DFT results

anatase (TiO2), ε_biax = -1% in the (001) plane
functional: PBEsol+D3(BJ)
remark: without LO-TO splitting
maximum zone-center phonon frequency (no LO-TO splitting): 653 cm-1
experiment: unstrained TiO2 (anatase, I41/amd): highest zone-centre phonon = 639 cm⁻¹ (powder, Raman)

cesium barium bromide CsBaBr3 in Pnma, orthorhombic
functional: MACE-MPA-0 (machine-learned potential)
remark: without LO-TO splitting
maximum zone-center phonon frequency (no LO-TO splitting): 152 cm-1

zinc-blende SiGe in F-43m, cubic, (110) in-plane biaxial strain of +2.4%, no out-of-plane cell relaxation
functional: PET-OMAD-S (machine-learned potential)
remark: without LO-TO splitting
maximum zone-center phonon frequency (no LO-TO splitting): 386 cm-1
experiment: Si0.5Ge0.5 (diamond-type random alloy, Fd-3m): highest zone-centre phonon = 490 cm⁻¹ (film, 300 K, Raman scattering)

BiSbSe3 in Cm
functional: PET-OMat-S+D3(BJ) (machine-learned potential)
remark: without LO-TO splitting
maximum zone-center phonon frequency (no LO-TO splitting): 200 cm-1

CoFe intermetallic in Pm-3m, cubic
functional: DFT (PBEsol)
remark: without LO-TO splitting
maximum zone-center phonon frequency (no LO-TO splitting): 250 cm-1

Sn4SSe3 in P4/mmm, tetragonal, same cell size and shape as Pb4SSe3
functional: DFT (PBE)
remark: without LO-TO splitting
maximum zone-center phonon frequency (no LO-TO splitting): 149 cm-1

HgZn2SeTe2 in P3m1, trigonal, ε_biax = -1.2% in the (0001) plane
functional: Stillinger-Weber (force field)
remark: without LO-TO splitting
maximum zone-center phonon frequency (no LO-TO splitting): 309 cm-1

Nb2AsP in Cc, monoclinic
functional: MACE-MPA-0 (machine-learned potential)
remark: without LO-TO splitting
maximum zone-center phonon frequency (no LO-TO splitting): 293 cm-1